With LDA, we obtain for TiS2 [P-3m1] (-3% biaxial strain in the (0001) plane) a volume per atom of 16.4 Å3/atom. In experiments on unstrained TiS2 (P-3m1), the volume is 19.14 Å³/atom (diffraction). With CHGNet 0.3.0 (machine-learned potential), we obtain for cubic rubidium nickel fluoride [#221] a volume per atom of 14.2 Å3/atom. In the lab, RbNiF3 (P63/mmc) shows a volume of 14.10 Å³/atom (diffraction). With MEAM (force field), we obtain for hexagonal Fe7Ni [#187] a volume per atom of 11.7 Å3/atom. Calculations on CsCl-type LaZn [Pm-3m] with PBE yield a volume per atom of 26.7 Å3/atom. As measured, LaZn (Pm-3m) has a volume of 26.37 Å³/atom (diffraction). Calculations on Zr3TiZn8 [R3m] (+1.5% uniaxial strain along [0001]) with CHGNet 0.3.0 (machine-learned potential) yield a volume per atom of 16.6 Å3/atom. Calculations on Zn4TeSSe2 [P3m1] (+1% biaxial strain in the (0001) plane) with Stillinger-Weber (force field) yield a volume per atom of 24.0 Å3/atom. With PET-OMat-S+D3(BJ) (machine-learned potential), we obtain for trigonal In8N5P3 [#156] (+3% (0001) biaxial strain) a volume per atom of 19.7 Å3/atom. With EAM (force field), we obtain for monoclinic Al5Ni [#12] a volume per atom of 15.7 Å3/atom. Calculations on tetragonal KLaO6Sn2 [#123] (under an applied pressure of 7.5 GPa) with CHGNet 0.3.0 (machine-learned potential) yield a volume per atom of 13.3 Å3/atom. With RPBE, we obtain for trigonal ordered Hg0.5Cd0.5Se [#156] a volume per atom of 31.7 Å3/atom. Calculations on Mo4SSe7 [Pm] (+1% uniaxial strain along [100]) with r2SCAN+D3(BJ) yield a volume per atom of 20.3 Å3/atom. Calculations on trigonal cadmium sulphide [#154] with r2SCAN+rVV10 (remark: doubtful) yield a volume per atom of 20.1 Å3/atom. Experiment gives CdS (F-43m) a volume of 24.81 Å³/atom (diffraction). Calculations on Cr3P [I-4] (+0.5% biaxial strain in the (001) plane) with MACE-MPA-0 (machine-learned potential) (remark: doubtful) yield a volume per atom of 11.3 Å3/atom. Calculations on trigonal Al2Co [#164] with PBE yield a volume per atom of 13.7 Å3/atom. With r2SCAN+rVV10, we obtain for CsCl-type cesium auride a volume per atom of 37.2 Å3/atom. As measured, it has a volume of 38.60 Å³/atom (293 K, diffraction). Calculations on monoclinic AgAuB4C4 [#10] with PBE yield a volume per atom of 11.8 Å3/atom. Calculations on cubic CaMgO8Pt6 [#200] (+1% (110) biaxial strain) with MACE-MPA-0 (machine-learned potential) yield a volume per atom of 12.4 Å3/atom. Calculations on trigonal Al2Ni [#164] with EAM (force field) (remark: doubtful: it relaxed to a cell whose proportions differ from the given one's by over 8%) yield a volume per atom of 14.8 Å3/atom. Calculations on cubic Ac2SnZn [#225] (+1% (001) biaxial strain) with MACE-MPA-0 (machine-learned potential) yield a volume per atom of 32.8 Å3/atom. Calculations on hcp lead with r²SCAN yield a volume per atom of 30.9 Å3/atom. Experiment gives it a volume of 29.31 Å³/atom (diffraction). Calculations on Mo [Im-3m] (at 20 GPa) with MACE-MPA-0 (machine-learned potential) yield a volume per atom of 14.8 Å3/atom. When Mo (Im-3m) at ambient pressure is measured, the volume is 15.59 Å³/atom (diffraction). With PBE, we obtain for WRuCuAl [Pmmm] a volume per atom of 14.2 Å3/atom. With PET-OMAD-S (machine-learned potential), we obtain for rhombohedral lithium hexafluoroarsenate [#148] (uniaxial strain ∥ [11-20]: -3%) a volume per atom of 12.0 Å3/atom. Calculations on tetragonal BiLi2NbO6 [#83] with SevenNet-0 (machine-learned potential) yield a volume per atom of 12.6 Å3/atom. With r²SCAN, we obtain for orthorhombic HfNb2O9Pb3 [#65] (-1.2% (001) biaxial strain) a volume per atom of 13.4 Å3/atom. Calculations on tetragonal ordered Ge0.5Si2.5N4 [#82] (+2.25% (100) biaxial strain) with PET-MAD-S 1.6 (machine-learned potential) yield a volume per atom of 10.0 Å3/atom. Calculations on rhombohedral BiKO2 [#166] (under an applied pressure of 5 GPa) with r2SCAN+D3(BJ) yield a volume per atom of 16.2 Å3/atom. Measurements on BiKO2 (C2/c) at ambient pressure find a volume of 18.92 Å³/atom (diffraction). Calculations on rhombohedral Al2LaO6Y [#155] with MACE-MPA-0+D3(BJ) (machine-learned potential) yield a volume per atom of 10.6 Å3/atom. With PET-OMat-S (machine-learned potential), we obtain for rhombohedral CaCo4O8 [#166] a volume per atom of 11.7 Å3/atom. With PBE, we obtain for LaTaTe [P4/nmm] a volume per atom of 29.6 Å3/atom. Calculations on hexagonal lithium peroxide (uniaxial strain ∥ [11-20]: -0.5%) with PBEsol yield a volume per atom of 8.0 Å3/atom. As measured, unstrained LiO (P63/mmc) has a volume of 8.47 Å³/atom (diffraction). With PBEsol, we obtain for orthorhombic CoNbRhRu [#47] (+4.5% (001) biaxial strain) a volume per atom of 14.0 Å3/atom.